At the r²SCAN level, In$_3$Ga$_2$Sb$_5$ (No. 123) shows a D(E) averaged from about 0.2 eV below to about 0.2 eV above E$_F$ of 0.469 states/eV per atom.
According to PBEsol, Sc$_2$In (No. 139) has a D(E) averaged from about 0.2 eV below to about 0.2 eV above E$_F$ of 1.151 states/eV per atom and a ⟨v$_F$⟩ of 2.173 10⁵ m/s.
According to AM05, Zr8SiC3 (R-3m) (at 12 GPa) has a D(E) averaged from about 0.4 eV below to about 0.4 eV above E$_F$ of 0.563 states/eV per atom.
According to PBEsol, Rb$_2$MoOCl$_5$ (No. 107) ((110) plane strained biaxially by +2%) has a largest atomic spin magnetic moment of 0.806 μB, an elastic strain energy of 1.028 meV per atom and a mean in-plane stress (negative in compression) of 0.356 GPa.
Experimentally, HCl (Cmc21) at ambient pressure has a volume of 19.77 Å³/atom (diffraction). According to LDA, hydrogen chloride (No. 225) (1.5 GPa) has a volume per atom of 10 A^3/atom.
According to r2SCAN+rVV10, TaIrNi$_2$ (No. 123) has a ΔE$_f$ of -0.5 eV atom⁻¹.
At the PBEsol level, CsInS$_2$ (No. 166) shows a softest optical mode frequency at q = 0 (negative if unstable) of 55.10 cm⁻¹.
At the MACE-MPA-0 (machine-learned potential) level, a freestanding sheet of Sn$_2$PtS$_6$ shows a ΔE$_f$ of -0.4 eV atom⁻¹.
When unstrained Ta2C (P-3m1) is measured, the band gap is 0 eV (a metal, no gap). At the GW (G0W0@PBE) level, alpha-Ta2C (P-3m1) (+3.38% shear strain between [1-100] and [0001]) shows a theoretical E$_{gap}$ of 0.0 eV.
At the r2SCAN-L level, Ag$_2$Zn$_5$Al (No. 139) (initial space group I4/mmm) (remark: doubtful: it includes the strain energy of another functional's geometry) shows a ΔE$_f$ of 0.0 eV atom⁻¹.
At the PBEsol level, RbNa$_2$Bi (No. 225) shows an isotropic aggregate V$_P$ of 2.677 km/s, a polycrystalline shear wave velocity of 1.572 km/s and a Debye temperature from elastic wave velocities of 164.1 K.
At the r²SCAN level, NbRuCoTi (F-43m) (remark: not the ground state) shows a net magnetization of 0.4 Bohr magnetons per atom.
According to HSE06, ZrTaN2 (Pmma) has a D(E) averaged from about 0.2 eV below to about 0.2 eV above E$_F$ of 0.290 states/eV per atom, a Voigt–Reuss–Hill shear modulus of 180.5 GPa, an aggregate Young's modulus Y (VRH) of 454.8 GPa, a Poisson's ratio ν$_H$ in the Hill approximation of 0.260, an isotropic aggregate V$_P$ of 7.040 km/s and a polycrystalline shear wave velocity of 4.011 km/s.
At the PBEsol level, magnesium hafnate (No. 99) shows a total (electronic + ionic) dielectric constant of 28.
In experiments on CoSi (P213), the bulk modulus is 207 GPa. According to PBEsol, cobalt monosilicide (No. 12) has an incompressibility of 213 GPa.
According to MACE-MPA-0 (machine-learned potential), Zn$_8$SeTe$_7$ (No. 25) has a ΔE$_f$ of -0.5 eV atom⁻¹.
At the WC level, ScPd$_2$Al$_3$ (No. 191) shows a D(E) averaged from about 0.2 eV below to about 0.2 eV above E$_F$ of 0.432 states/eV per atom.
According to AM05, La$_4$VP$_2$Se (No. 10) (remark: not the ground state) has a net magnetization of 0.5 Bohr magnetons per atom.
At the HSE06 level, PbAl$_2$S$_4$ (No. 97) shows a volume per atom of 23 A^3/atom.
According to MACE-MPA-0 (machine-learned potential), Sc2Rh4Zn2B (I4/mmm) has a C44 of 11.26 GPa and a Poisson's ratio ν$_H$ in the Hill approximation of 0.399.
When ZnSe (F-43m) at ambient pressure is measured, the volume is 22.76 Å³/atom (diffraction). At the PET-MAD-S 1.6 (machine-learned potential) level, NaCl-type zinc selenide (8 GPa) shows a volume per atom of 17 A^3/atom.
According to HSE06, Ca4ZnSn2 (R-3m) has a theoretical E$_{gap}$ of 0.0 eV.
According to HSEsol, LaAgAuGa$_2$ (No. 129) has a D(E) averaged from about 0.2 eV below to about 0.2 eV above E$_F$ of 0.464 states/eV per atom.
At the r²SCAN level, Ti2ZnGa (P4/mmm) (+1.2% biaxial strain in the (001) plane) shows a (001) out-of-plane strain of -1.617 %.